According to PBE, Zr₂CN [P4/mmm] has a volume of 13 Å^3/atom.
In experiments on unstrained La4Sb3 (anti-Th3P4 type, I-43d), the band gap is 0 eV (a metal, no gap). According to PBE, anti-Th3P4-type La₄Sb₃ (-2.4% uniaxial strain along [111]) has a computed bandgap of 0.0 eV.
At the r2SCAN level, ordered Sn₀.₅Si₀.₅O₂ [P4̄2₁m] (+0.75% biaxial strain in the (001) plane) shows a computed bandgap of 2.3 eV.
According to LDA (VWN), Sc₂CO [R3̄m] (+0.8% biaxial strain in the (0001) plane) has a D(E) averaged from about 0.2 eV below to about 0.2 eV above EF of 0.076 states/eV per atom.
At the PBE+D3(BJ) level, TaWS₄ [P3̄m1] shows an E_form of -1.0 eV atom⁻¹.
According to LDA, PbCaVO₄ [I4mm] has a volume of 12 Å^3/atom.
When Rh (Fm-3m) is measured, the volume is 13.75 Å³/atom (diffraction). According to PBEsol, rhodium metal [Fm3̄m] has a volume of 13 Å^3/atom.
Experiment gives unstrained Ni3S2 (R32) a density of 5.87 g/cm³. Experiment gives unstrained Ni3S2 (heazelwoodite, rhombohedral, R32) a = 5.746, c = 7.134 Å. At the PBEsol level, heazlewoodite (trinickel disulfide) (-0.8% uniaxial strain along [11-20]) shows a unit-cell edge length c of 7.012 Å, a density of 6.225 g cm⁻³, a ⟨dNN⟩ of 2.210 Å, a minimum first-shell coordination distance d_min of Ni of 2.209 Å, a longest center-to-vertex distance in the Ni coordination polyhedron of 2.499 Å and a mean lateral strain ε_lat of 0.273 %.
At the PBEsol level, ordered CsPbCl₁.₅Br₁.₅ [Pmmm] shows a density of 4.490 g cm⁻³, a ⟨dNN⟩ of 3.087 Å, a lattice parameter along the a axis of 5.600 Å, a unit-cell parameter b of 5.880 Å and a unit-cell edge length c of 11.53 Å.
At the PBE level, LaYAl₂O₆ [I4̄2m] (-3% biaxial strain in the (001) plane) shows an elastic strain energy of 21.50 meV/atom and an avg. in-plane stress (+ = tension) of -11.04 GPa.
According to r2SCAN+rVV10, TaTiSiGe [Pm] has a D(E) averaged from about 0.2 eV below to about 0.2 eV above EF of 0.486 states/eV per atom.
According to PBE, LuAuGe [P63mc] (-1% uniaxial strain along [0001]) has an elastic strain energy of 0.768 meV/atom and a stress along the uniaxial loading direction (positive for tension) of -1.140 GPa.
At the PBEsol level, HfCu [R-3m] shows a volume of 17 Å^3/atom.
At the PET-OMat-S (machine-learned potential) level, defect chalcopyrite zinc gallium selenide shows a volume of 25 Å^3/atom.
At the PET-OMat-S (machine-learned potential) level, GaAl2AsSb2 [Imm2] (remark: without LO-TO splitting) shows a highest optical phonon frequency at Γ of 335 1/cm.
At the PBE level, Zn8S5Se3 [P3m1] shows a computed minimum direct band gap of 1.338 eV.